DFT results

According to PBE, cubic gallium mononitride has a computed band gap of 1.8 eV. In the lab, it shows a band gap of 3.3 eV (cubic). According to HSE06@PBE, Na$_2$In$_2$GeS$_6$ [Cc, monoclinic] has a computed band gap of 3.2 eV. Measurements on it find a band gap of 3.17 eV (powder, 298 K, UV-vis diffuse reflectance). At the HSE06@PBE level, Ga$_6$PAs$_5$ [P3m1, trigonal] shows a computed band gap of 1.1 eV. At the HSE06 level, a two-dimensional crystal of zirconium disulphide (ZrS$_2$) shows a computed band gap of 1.9 eV. According to PBE, NbPt$_3$SSe$_7$ [P3m1, trigonal] has a computed band gap of 0.0 eV. At the HSE06@PBE level, AlGaPAs [Pmc2$_1$, orthorhombic] (+1.2% shear strain between [001] and [010]) (remark: doubtful: the k-points may have missed a band edge, or a crossing of bands) shows a computed band gap of 1.8 eV. According to PBE0@PBE, GeBi$_4$Te$_7$ [P$\bar{3}$m1, trigonal] has a computed band gap of 1.1 eV. In experiments on GeBi4Te7 (P-3m1), the band gap is 0.21 eV (electrical resistivity). According to PBEsol, Li$_2$BiNbO$_6$ [R$\bar{3}$, rhombohedral] (on the lattice of Li2TaNbO6) has a computed band gap of 1.8 eV. According to PBE0, Mg2ZnO3 [P-3m1] (-3.6% uniaxial strain along [0001]) has a computed band gap of 5.6 eV. At the rev-vdW-DF2 level, GaVSn$_2$ [R3m, rhombohedral] shows a computed band gap of 0.0 eV. At the rev-vdW-DF2 level, ordered Hf$_{0.75}$Zr$_{0.25}$S$_2$ [P$\bar{3}$m1, trigonal] shows a computed band gap of 0.9 eV. According to r²SCAN, In$_2$B$_3$N$_5$ [Imm2, orthorhombic] has a computed band gap of 1.7 eV. According to PBEsol, HgZn$_2$SeTe$_2$ [P3m1, trigonal] (-1.2% biaxial strain in the (0001) plane) has a computed band gap of 0.0 eV. According to LDA (VWN), ZnO [P63/mmc] has a computed band gap of 0.6 eV. When ZnO (hexagonal) is measured, the band gap is 3.3 eV (298 K, direct, approximate). At the LDA level, aluminum orthotantalate (AlTaO$_4$) [P$\bar{4}$m2, tetragonal] shows a computed band gap of 2.9 eV. According to HSE06@PBE, K$_4$ZnP$_2$ [R$\bar{3}$m, rhombohedral] (+3% shear strain between [0001] and [1-100]) has a computed band gap of 1.6 eV. According to PBE, InGa$_3$As$_2$Sb$_2$ [P3m1, trigonal] (+1.6% biaxial strain in the (0001) plane) has a computed band gap of 0.0 eV. According to PBE, Ba$_3$Fe$_2$O$_5$Se [P4/mmm, tetragonal] has a computed band gap of 0.0 eV. According to HSE06, Ge2Si [Cmcm] has a computed band gap of 0.7 eV. According to PBE, Gd2In [P63/mmc] has a computed band gap of 0.0 eV. According to PBEsol, HfO2 [Pca21] has a computed band gap of 4.4 eV. In the lab, HfO2 (monoclinic, P21/c) shows a band gap of 5.7 eV. According to HSE06, Bi$_2$PCl [P3m1, trigonal] has a computed band gap of 0.0 eV. According to HSE06@PBE, Al$_2$InGaO$_6$ [R3, rhombohedral] (+0.8% uniaxial strain along [11-20]) has a computed band gap of 4.7 eV. According to LDA, Mn2AlGa2 [Cmmm] has a computed band gap of 0.0 eV.